Calculated properties

rhombohedral Sr3Bi2Se6 (R-3m, rhombohedral), tin-on-bismuth substitution, 1 in 6 by GW (G0W0@r2SCAN) (remark: doubtful) → calculated largest spacing between adjacent energy levels near the Fermi level 0.550 eV, calculated energy separation between the highest filled and lowest empty states 0.550 eV
monoclinic AgBi2S3Cl(010) surface (P21/m, monoclinic), 6.0 Å film by LDA → IP 5.4 eV
USbAs (P4/nmm) by r2SCAN (remark: doubtful: the cells may be in different spin or electronic states, so their differences needn't come from the stated change) → net magnetic moment μ 0.6 μB per atom
tetragonal YNi4Sb2(100) surface (P42/mnm, tetragonal), 11.1 Å film by optB86b-vdW (remark: doubtful: the cells may differ in a second way, such as a distortion that only some of them made, so their differences needn't come from the stated change) → electronic density of states near the Fermi level (within about 0.2 eV) 0.912 states/eV per atom
ZrTiN (C2/m), (010) surface, 7.9 Å film by PBEsol → electronic density of states near the Fermi level (within about 0.2 eV) 0.859 states/eV per atom
orthorhombic TiNbZnSn (Pmmm, orthorhombic), lead-on-tin substitution, 1 in 8 by PBEsol → ΔE_sub 1.0 eV
rhombohedral Co4Ga3Sn (R-3m, rhombohedral), silicon-on-tin substitution, 1 in 4 by PBEsol → ΔE_sub -1.4 eV
SrLaZn2Si2 (P-3m1), (11-20) surface, 4.2 Å film by TASK → calculated band-gap energy 0.0 eV
La2Ir4AsP3 (P-4m2), Ge substituting for As, 1 in 4 by HSE06 → ΔE_sub 0.2 eV
monoclinic Li5ZnCu (C2, monoclinic) by vdW-DF-C09 → electronic density of states near the Fermi level (within about 0.4 eV) 0.372 states/eV per atom
orthorhombic ZrCoGe(010) surface (Pnma, orthorhombic), 7.8 Å film by r2SCAN → electronic density of states near the Fermi level (within about 0.2 eV) 0.778 states/eV per atom
cubic SrAuP(001) surface (P213, cubic), 13.1 Å film by r2SCAN → surface energy 0.8 J m-2
tetragonal Sc5GaN6 (P4/mmm, tetragonal) by r2SCAN → formation energy from the elements -1.9 eV/atom
tetragonal V4MoMn5 (P4/mmm, tetragonal) by PET-OMat-S (machine-learned potential) (remark: without LO-TO splitting) → highest-frequency Γ mode without LO–TO splitting 362 cm⁻¹
monoclinic MgCrO4 (C2/m, monoclinic), neutral magnesium vacancy (site 2 of 2), 24-atom cell by TM → total spin magnetic moment of the cell 1.998 Bohr magnetons, largest local spin magnetic moment μ_spin 0.524 Bohr magnetons
orthorhombic Ag4Cu(001) surface (Cmcm, orthorhombic), 8.0 Å film by r2SCAN → surface energy 1.1 J m-2
TiPd2Au4 (C2/m), (100) surface, 4.5 Å film by r2SCAN → electronic density of states near the Fermi level (within about 0.2 eV) 0.601 states/eV per atom
SrS2 (C2/c) by HSE06 → calculated largest spacing between adjacent energy levels near the Fermi level 2.524 eV, calculated energy separation between the highest filled and lowest empty states 2.524 eV [lab value: SrS2 (C2/c): band gap 2.47 eV (nanostructure, diffuse reflectance)]
trigonal NaAcFeH6 (P3m1, trigonal), neutral actinium vacancy, 54-atom cell, from the pure elements by r2SCAN → defect formation enthalpy ΔHf 5.2 eV
orthorhombic ZrRuIn(110) surface (Cmcm, orthorhombic), 8.1 Å film by PET-OMat-S (machine-learned potential) → surface energy 1.4 J m-2
hexagonal Sc5Sn3 (P63/mcm, hexagonal), neutral scandium vacancy (15-fold site), 32-atom cell by r2SCAN+SOC → electronic density of states near the Fermi level (within about 0.4 eV) 0.743 states/eV per atom
tetragonal AgCuZn2(100) surface (I-4m2, tetragonal), 9.3 Å film by r2SCAN+SOC → electron work function 4.3 eV
Mg2NbSb3 (Cmcm) by r2SCAN → crystallographic density Dx 5.696 g/cc, average nearest-neighbor distance ⟨dNN⟩ 2.793 Å, unit cell dimension a 14.06 Å, b-axis length 7.236 Å, cell parameter along the c axis 5.807 Å, mean nearest-neighbour (NN) distance of niobium for a coordination number of 4 2.792 Å
monoclinic La3CuO6(110) surface (P2/m, monoclinic), 9.5 Å film by PBEsol → electron affinity (EA) 4.5 eV
cubic Nb3Al2C (P4132, cubic), zinc-on-aluminum substitution, 1 in 8 by HSE06 (remark: doubtful: it includes the strain energy of another functional's geometry) → ΔE_sub 0.4 eV
orthorhombic Sn3Ge5C2(100) surface (Imm2, orthorhombic), 7.7 Å film by r2SCAN+rVV10 (remark: doubtful: it includes the strain energy of another functional's geometry) → surface energy 0.9 J m-2
α-MoO3, arsenic-on-molybdenum substitution, 25% As by HSE06 → calculated largest spacing between adjacent energy levels near the Fermi level 1.832 eV, calculated energy separation between the highest filled and lowest empty states 1.832 eV, total spin magnetic moment of the cell 1 Bohr magnetons, largest local spin magnetic moment μ_spin 0.670 Bohr magnetons [lab value: undoped MoO3 (Pnma): optical gap 3.05 eV (approximate)]
rhombohedral NbMo7 (R-3m, rhombohedral), neutral boron interstitial defect, 32-atom cell, Nb-rich by HSE06 (remark: doubtful: it includes the strain energy of another functional's geometry) → defect formation enthalpy ΔHf 1.4 eV
monoclinic Y2TaNbN4O2 (Pm, monoclinic) by MACE-MPA-0 (machine-learned potential) → formation energy from the elements -1.9 eV/atom
tetragonal AgCuAl2Se4(100) surface (I-42m, tetragonal), 14.0 Å film by r2SCAN → electron affinity (EA) 4.9 eV
rhombohedral Bi2Se2Te (R3m, rhombohedral), 2D form, 1 layer by rVV10 (remark: doubtful) → IP 5.6 eV
Fr5Br2I3 (C2/m), (110) surface, 5.1 Å film by HSE12 → calculated minimum direct energy gap 4.477 eV